When trigonal ordered Ta0.5Nb0.5Te2 (space group P3m1) (superlattice with a 4 + 4 repeat) is calculated with rVV10, the average volume per atom is 27.9 Å^3/atom.

We ran r²SCAN on rhombohedral Ag2BaGa (space group R-3m) and found that its average volume per atom is 26.6 Å^3/atom.

We ran EAM (force field) on cubic Mo3Ta (space group Fm-3m) and found that its average volume per atom is 16.1 Å^3/atom.

We ran SevenNet-0 (machine-learned potential) on orthorhombic CuGaHg2S2Se2 (space group Fmm2) (superlattice with a 1 + 1 repeat) and found that its average volume per atom is 24.5 Å^3/atom.

We ran PET-OMat-S (machine-learned potential) on monoclinic CoIr3NiPt (space group Pc) (superlattice with a 2 + 2 repeat) and found that its average volume per atom is 13.8 Å^3/atom.

We ran LAK on orthorhombic Ag5Sn (space group Cmmm) and found that its average volume per atom is 20.3 Å^3/atom.

We ran PET-OMat-S (machine-learned potential) on cubic CGdIr3 (space group Pm-3m) and found that its average volume per atom is 15.0 Å^3/atom.

When cubic potassium tantalate is calculated with HSE, the average volume per atom is 12.7 Å^3/atom. In the lab, it shows a volume of 12.69 Å³/atom (298 K, diffraction).

When tetragonal NNbTaZr (space group P4mm) (superlattice with a 1 + 1 repeat) is calculated with GGA-PBEsol, the average volume per atom is 15.0 Å^3/atom.

We ran r²SCAN on rhombohedral ordered Mo0.5W0.5B2 (space group R3m) (superlattice with a 1 + 1 repeat) and found that its average volume per atom is 9.1 Å^3/atom.

When trigonal ordered Ta0.5Nb0.5S2 (space group P-3m1) (superlattice with a 4 + 4 repeat) is calculated with r²SCAN+D3(BJ), the average volume per atom is 19.2 Å^3/atom.

When WVS4 (space group Cmm2) is calculated with rev-vdW-DF2, the average volume per atom is 17.6 Å^3/atom.